First-principles data

Crystal, Space group, Functional, Remark, Result, expt.
CsCu2I3, Cmcm, r²SCAN, -, mean atomic volume 36 Å^3/atom, volume = 35.30 Å³/atom (diffraction)
Rh2HfAl, Fm-3m, "r2SCAN, for the best-conducting or the mean polarisation", above a zero of ε1 at 0.90 eV that is too damped to count, first plasmon energy Ep (best-conducting or mean polarisation) 16.14 eV, -
NaHgBi, #216, GGA-PBEsol, -, constant-volume pressure rise per kelvin at 300 K from DFT-PBEsol 2.43 MPa/K; adiabatic temperature rise per unit pressure at 300 K (PBEsol) 14.2 K/GPa, -
TmSb, Fm-3m, "PBEsol, fully quasi-harmonic", -, "direction-averaged CLTE (PBEsol, full QHA, T = 300 K) 10.7 ppm/K", -